DFT results

RbPSeS2 (space group Immm) by r2SCAN+rVV10 → energy of formation -0.76 eV per atom
Pr3SbSe3 (space group I4132) by r2SCAN+rVV10 → energy of formation -1.91 eV per atom
Ni3GaAlSi4 (space group Imm2) by r2SCAN → energy of formation -0.43 eV per atom
SrSc8As4Se6 (space group P2/m) by r2SCAN → energy of formation -1.84 eV per atom
Pt4Ge2As3Se3 (space group P21) by r2SCAN → energy of formation -0.56 eV per atom
NiBO3 (space group Cmcm) by r2SCAN → energy of formation -1.70 eV per atom
TiVN2 (space group R-3m) by r2SCAN → energy of formation -1.62 eV per atom
BeGeSb2 (space group I-42d) by r2SCAN+rVV10 → energy of formation 0.02 eV per atom
LiRuTeO6 (space group P-31c) by r2SCAN → energy of formation -1.25 eV per atom
GdCuMg7Hg23Te32 (space group Cm) by r2SCAN+rVV10 → energy of formation -0.38 eV per atom
Sr9Bi2Te6 (space group P21/c) by r2SCAN+rVV10 → energy of formation -1.74 eV per atom
NiTiF8 (space group C2/c) by r2SCAN+rVV10 → energy of formation -2.62 eV per atom
CoNi2OsRh2Pt4 (space group P4mm) by r2SCAN → energy of formation -0.10 eV per atom
Li7BiSe2 (space group C2/m) by r2SCAN → energy of formation -1.06 eV per atom
KFe8Sc15S32 (space group R-3m) by r2SCAN → energy of formation -1.62 eV per atom
Ti3Sn4OsO16 (space group Pmmm) by r2SCAN+rVV10 → energy of formation -2.34 eV per atom
KTaAs2 (space group R-3m) by r2SCAN → energy of formation -0.53 eV per atom
Cd(OH)Br (space group P-3m1) by r2SCAN → energy of formation -1.07 eV per atom
Cs2Ni5Al2O6(AsO4)2 (space group P-1) by r2SCAN+U+rVV10 → energy of formation -1.88 eV per atom
Li2Bi2TeSe3 (space group R-3m) by r2SCAN+rVV10 → energy of formation -0.75 eV per atom
GaSi22O44(AsO4) (space group C2) by r2SCAN → energy of formation -2.88 eV per atom
NiFeHfTi2Mo18S41 (space group P1) by r2SCAN → energy of formation -0.96 eV per atom
La4Pd2ThTe8 (space group P2) by r2SCAN+rVV10 → energy of formation -1.56 eV per atom
Be3ScN3 (space group R-3) by r2SCAN → energy of formation -1.37 eV per atom
trigonal BaSi2 (space group P-3m1) by r2SCAN → energy of formation -0.42 eV per atom [experimental value: BaSi2 (Pnma): formation enthalpy -140 kJ/mol (powder, Knudsen effusion vapour pressures)]
ZnBe4Te5 (space group Cmc21) by r2SCAN → energy of formation -0.47 eV per atom
NaAgAu2Ti2O6 (space group C2/m) by r2SCAN → energy of formation -1.98 eV per atom
KAgCO3 (space group Ibca) by r2SCAN → energy of formation -1.42 eV per atom
NaIn5Se8 (space group F-43m) by r2SCAN+rVV10 → energy of formation -0.74 eV per atom
HfW17S36 (space group P-6m2) by optB86b-vdW → energy of formation -0.91 eV per atom
Li6HgSi3Te2S8 (space group C2) by r2SCAN → energy of formation -1.01 eV per atom
Ag3SF (space group C2/c) by r2SCAN+rVV10 → energy of formation -0.56 eV per atom